Calculated properties

alpha-CuGaO₂ by DFT (LDA) => calculated maximum gap around the Fermi energy 0.846 eV, calculated highest occupied to lowest unoccupied eigenvalue gap 0.846 eV; vs lab value: band gap 2.55 eV (powder, optical absorption)
Pb₂CdSe₂Te in P-3m1, neutral point defect V_Pb, cell size N_atoms = 24 by DFT (PBEsol) => calculated maximum gap around the Fermi energy 0.538 eV, calculated highest occupied to lowest unoccupied eigenvalue gap 0.000 eV
Hg₄SiSe₆ in Cc by hybrid DFT (HSE06) => calculated maximum gap around the Fermi energy 0.750 eV, calculated highest occupied to lowest unoccupied eigenvalue gap 0.750 eV
HfSnSSe₃, neutral point defect V_Se (site 3 of 3) in a sheet, cell size N_atoms = 24 by HISS => calculated maximum gap around the Fermi energy 1.410 eV, calculated highest occupied to lowest unoccupied eigenvalue gap 1.410 eV
LiNbO3-type MgTiO₃ in R3c, point defect Na_Mg, sublattice concentration 1/8 by hybrid DFT (HSE06) => calculated maximum gap around the Fermi energy 4.453 eV, calculated highest occupied to lowest unoccupied eigenvalue gap 0.294 eV, net magnetic moment of the simulation cell (spin only) 1 Bohr magnetons, max. atomic spin moment ms 0.196 Bohr magnetons; vs lab value: undoped MgTiO3 (R-3): band gap 3.7 eV (298 K)
Pb2CdSn3S6 in P-1, Zn substituting for Cd, 1 in 4 by DFT (LDA) => calculated maximum gap around the Fermi energy 0.296 eV, calculated highest occupied to lowest unoccupied eigenvalue gap 0.296 eV
zircon-type ScVO₄ in I4₁/amd, point defect Hf_V, sublattice concentration 1/8 by DFT (PBEsol) => calculated maximum gap around the Fermi energy 2.675 eV, calculated highest occupied to lowest unoccupied eigenvalue gap 0.000 eV; vs lab value: undoped ScVO4 (I41/amd): optical gap 3.49 eV (77 K, lowest band of the luminescence excitation spectrum)
Sr₂LaInTe₄ in P2/m, neutral point defect V_Sr (site 2 of 2), cell size N_atoms = 32 by hybrid DFT (HSE06) => calculated maximum gap around the Fermi energy 0.734 eV, calculated highest occupied to lowest unoccupied eigenvalue gap 0.000 eV